Calculated properties

DFT-PBEsol predicts that K2PtBr4 (P4/mmm) (remark: without LO-TO splitting) has a highest-frequency Γ mode without LO–TO splitting of 236 cm-1. Experiment gives it a highest zone-centre phonon of 232 cm⁻¹ (powder, far-infrared transmission).